Computed values

Mg4YNbO8 (space group I-4) | SevenNet-l3i5 (machine-learned potential) | K_0 81 GPa
ZnTeO₄ (space group F-43m, #216) | PBEsol | K_0 64 GPa
Be₂AsI (space group P3m1, #156) | PET-OMat-S+D3(BJ) (machine-learned potential) | K_0 37 GPa
LiAg2Al (space group Fm-3m), on the lattice of LiAg2In | PBEsol | K_0 43 GPa
Fe₂PtNi₅ (space group Pmmm, #47) | PET-OMat-S (machine-learned potential) | K_0 172 GPa
Mg₅CuO₆ (space group Cm, #8) | SevenNet-0 (machine-learned potential) | K_0 122 GPa
PbNbO₃ (space group Pm-3m, #221) | PBEsol | K_0 196 GPa
Zr₄Sb₅P₃ (space group Pm, #6) | PET-OMat-S (machine-learned potential) | K_0 76 GPa
Sn2GeSi4 (space group R3m) | SevenNet-0 (machine-learned potential) | K_0 59 GPa
Co2CuAl2 (space group R3m) | PET-OMat-S (machine-learned potential) | K_0 128 GPa
beta-CdH₂O₂ | LDA | K_0 65 GPa; vs observed: bulk modulus 37.6 GPa (powder, 300 K, X-ray diffraction in a diamond anvil cell)
Pb₂Hg₆SeSTe₆ (space group R3m, #160) | PET-OMat-S (machine-learned potential) | K_0 28 GPa
AuAg (space group R-3m, #166) | EAM (force field) | K_0 138 GPa
zincblende gallium antimonide (space group F-43m, #216) | MS2 | K_0 55 GPa; vs observed: bulk modulus 56.4 GPa
nickel (space group Fm-3m, #225) | PBE | K_0 197 GPa; vs observed: bulk modulus 190 GPa (polycrystal, 300 K)
HfZr₂TiSi₈ (space group Cm, #8) | SevenNet-0 (machine-learned potential) | K_0 133 GPa